compound & space group & system & method & result & experiment \\
\hline
Zn$_{2}$Gd & Fd$\bar{3}$m & - & PET-OMat-S (machine-learned potential) & volume 19.6 Å³ per atom & - \\
ZrMoSi & I4/mmm & - & DFT (LDA) & density of states within about 0.2 eV of the Fermi level 0.566 states/eV per atom & - \\
ZnTe & P63/mmc & started as NiAs type & DFT-PBEsol & volume 22.7 Å³ per atom & ZnTe (F-43m): volume 28.22 Å³/atom (diffraction) \\
Au$_{2}$AgCu$_{2}$Ga$_{2}$ & C2/m & - & DFT-r2SCAN & lattice constant a 9.032 Å; lattice constant b 3.311 Å; lattice constant c 7.118 Å; density 12.01 g/cm³; mean distance to the nearest neighbour 2.620 Å; β of the conventional cell 93.62 ° & - \\